Simulation summary

Task: estimate the DFT-r2SCAN result for KBa<sub>7</sub>Sr<sub>7</sub>GdO<sub>32</sub> (P1, #1) (remark: the magnetic order is undecided).
Answer: largest site-resolved magnetic moment 6.86 μB

Task: estimate the DFT-r2SCAN result for the thorium cobalt antimonide Th<sub>3</sub>Co<sub>3</sub>Sb<sub>4</sub> (I-43d, #220).
Answer: density 10.09 g/cm³, signed distance to the hull of all other phases (positive above) 67 meV atom⁻¹, atomization energy per atom 4.93 eV/atom and total density of states (TDOS) at E<sub>F</sub> 0.85 per eV per atom

Task: estimate the DFT-PBEsol result for the (101) surface of Th2Ta2C3 (C2/m).
Answer: surface energy σ 1.71 J m-2

Task: estimate the DFT-HSE06 result for beryllium phosphate (Be<sub>3</sub>(PO<sub>4</sub>)<sub>2</sub>) (C2/c, #15).
Answer: atomic volume 9.7 Å^3/atom

Q: What does DFT-r2SCAN give for the zinc aluminum oxide Zn<sub>3</sub>Al<sub>4</sub>O<sub>9</sub> (C2/c, #15)?
A: The effective mass of electrons is 0.38 m_0.

Task: estimate the r2SCAN+rVV10 result for the bismuth tin niobium sulfide BiSnNb<sub>2</sub>S<sub>4</sub> (P2<sub>1</sub>/c, #14).
Answer: formation energy per atom -0.92 eV/atom

Task: estimate the DFT-r2SCAN result for the cesium rubidium platinum telluride Cs<sub>5</sub>RbPtTe<sub>2</sub> (Amm2, #38).
Answer: optical dielectric constant calculated with r2SCAN 4.32

Task: estimate the DFT-r2SCAN result for the uranium scandium carbide USc<sub>6</sub>C<sub>6</sub> (R-3, #148).
Answer: compression modulus 132 GPa

Q: What does DFT-PBEsol give for TiRh3Ga2 (Cmmm)?
A: The magnetization M is 0.00 μB/atom.

Task: estimate the r2SCAN+U result for Mg15TiV4O20 (P-1) (remark: the magnetic order is undecided).
Answer: largest site-resolved magnetic moment 2.17 μB, volume magnetization μ<sub>0M</sub> 0.00 T and magnetic energy difference ΔE = E<sub>other</sub> − E<sub>FM</sub> (lowest-energy other order) -198 meV per magnetic atom

Q: What does r2SCAN (on a learned potential's structures, which DFT didn't relax again where its forces were small, with any size correction from that potential's own relaxations) give for the calcium platinum titanium oxide Ca<sub>4</sub>Pt<sub>3</sub>TiO<sub>12</sub> (R-3, #148) (ion: Cu, by: interstitial, directions: 1) (remark: here with no correction for the supercell's size)?
A: The E<sub>m</sub> (Cu_i, lowest-barrier path) is 1.86 eV.

Q: What does DFT-r2SCAN give for iridium monoboride (IrB) (Cmcm, #63)?
A: The atomic volume is 11.5 Å^3/atom.

Q: What does DFT-r2SCAN give for the magnesium ruthenium germanide Mg<sub>4</sub>Ru<sub>7</sub>Ge<sub>6</sub> (Im-3m, #229)?
A: The largest site-resolved magnetic moment is 0.81 μB, the volume magnetization μ<sub>0M</sub> is 0.23 T, the absolute value of the spin polarization at E<sub>F</sub> is 27 % and the magnetic energy difference ΔE = E<sub>other</sub> − E<sub>FM</sub> (lowest-energy other order) is 10 meV per magnetic atom.

Q: What does HSE06, as a correction to r2SCAN give for a (10-1) slab of scandium titanium oxide Sc<sub>2</sub>TiO<sub>5</sub> (C2/c, #15) (remark: about 0.9 eV more on a face of like energy)?
A: The depth of the HSE06 conduction band minimum below the vacuum level is 2.84 eV and the E<sub>vac</sub> − E<sub>VBM</sub> (HSE06) is 7.50 eV.

In the lab, GeAs (monoclinic layered, C2/m) shows a band gap of 0.8 eV (single crystal, 77 K, scanning tunnelling spectroscopy). In the lab, GeAs (tetragonal high-pressure phase (distorted NaCl), quenched, I4mm) shows a density of 6.1 g/cm³ (X-ray density).
Task: estimate the r2SCANh result for germanium arsenide (GeAs) (C2/m, #12).
Answer: computed minimum direct band gap 1.89 eV, computed band gap with SOC 1.60 eV, density 4.71 g/cm³ and signed distance to the hull of all other phases (positive above) 11 meV atom⁻¹

Task: estimate the DFT-r2SCAN result for a (101) slab of zirconium rhodium germanide ZrRhGe (Pnma, #62).
Answer: surface energy σ 1.84 J m-2

Task: estimate the r2SCAN+rVV10 result for the (0001) surface of K7Sc15S18 (P-3).
Answer: surface energy σ 0.14 J m-2

Q: What does DFT-r2SCAN give for a (111) slab of Na<sub>6</sub>Sn<sub>2</sub>B<sub>4</sub>O<sub>16</sub>S (Fd-3, #203) (remark: may be polar)?
A: The surface energy σ is 1.16 J m-2.

Q: What does HSEsol give for Ga<sub>18</sub>InLa<sub>5</sub>Ca<sub>6</sub>O<sub>6</sub>S<sub>36</sub> (P1, #1)?
A: The computed band gap with SOC is 2.42 eV, the density is 3.87 g/cm³ and the signed distance to the hull of all other phases (positive above) is 20 meV atom⁻¹.

Task: estimate the DFT-HSE06 result for Th<sub>3</sub>SrCN<sub>3</sub> (I4/mmm, #139).
Answer: magnetization M 0.00 μB/atom

Task: estimate the G0W0 with the Bethe-Salpeter equation (from r2SCAN) result for LiBaAl3N4 (I41/a) (remark: estimated for the indirect exciton, with the direct one at 3.96 eV).
Answer: computed G0W0+BSE optical gap 3.80 eV

Measurements on HgO (Imm2) find a volume of 16.13 Å³/atom (diffraction).
Q: What does DFT-HSE06 give for mercuric oxide (HgO) (P3<sub>1</sub>21, #152)?
A: The atomic volume is 18.1 Å^3/atom.

Q: What does DFT-PBEsol give for La<sub>2</sub>PbSb<sub>2</sub>Te<sub>2</sub>Se (P4/nmm, #129)?
A: The compression modulus is 58 GPa.

Task: estimate the r2SCAN+rVV10 result for TiGeO<sub>4</sub> (Cmmm, #65).
Answer: magnetization M 0.00 μB/atom